Computed values

Ag3SbO4 (space group P-43n) by DFT-PBEsol => min. optical phonon freq. at Γ (imag. as negative) -32.13 cm⁻¹
orthorhombic barium aluminum sulfide (BaAl2S4) (space group Ama2) by DFT-PBEsol (remark: without LO-TO splitting) => maximum zone-center phonon frequency (no LO-TO splitting) 480 cm⁻¹
hexagonal dilithium peroxide (LiO) (space group P-62m) by LAK => V/N 8 A^3/atom [observed: LiO (P63/mmc): volume = 8.47 Å³/atom (diffraction)]
orthorhombic Si5Sn (space group Imm2), -3% uniaxial strain along [001] by B3PW91 => theoretical direct gap E_g,dir 1.562 eV
rhombohedral zirconium sulfocarbide (Zr2CS) (space group R3m) by OFR2 (remark: doubtful: the average over energy may be far from the value at the Fermi level itself, and can even change the other way) => DOS near E_F (about ±0.2 eV) 0.121 states/eV per atom
tetragonal Al2BP3 (space group I-4m2) by DFT (r2SCAN) (remark: without LO-TO splitting) => maximum zone-center phonon frequency (no LO-TO splitting) 649 cm⁻¹
HfZr2Au (space group P4/mmm) by hybrid DFT (HSE06) (remark: without LO-TO splitting) => maximum zone-center phonon frequency (no LO-TO splitting) 171 cm⁻¹
tetragonal AgLu2Zr2 (space group I4/mmm) by r2SCAN+SOC => DOS near E_F (about ±0.2 eV) 1.222 states/eV per atom
orthorhombic InLaMgZn2 (space group F222) by hybrid DFT (HSE06) => DOS near E_F (about ±0.4 eV) 0.474 states/eV per atom
rhombohedral H6PdPt (space group R-3) by PET-MAD-S 1.6 (machine-learned potential) => single-crystal elastic constant C44 12.82 GPa, Poisson's ratio (Voigt–Reuss–Hill average) 0.349, aggregate compressional wave velocity V_P 2.921 km s⁻¹, polycrystalline transverse sound velocity 1.406 km s⁻¹, Debye temperature Θ_D from the average sound velocity 231.7 K
tetragonal Ba2MnO2P2Zn2 (space group I4/mmm), on the lattice of Ba2MnZn2As2O2 by DFT (r2SCAN) => net magnetic moment μ 0.5 μB per atom
monoclinic CdSe7Y4 (space group Cm) by GW (G₀W₀@PBEsol) => theoretical direct gap E_g,dir 1.997 eV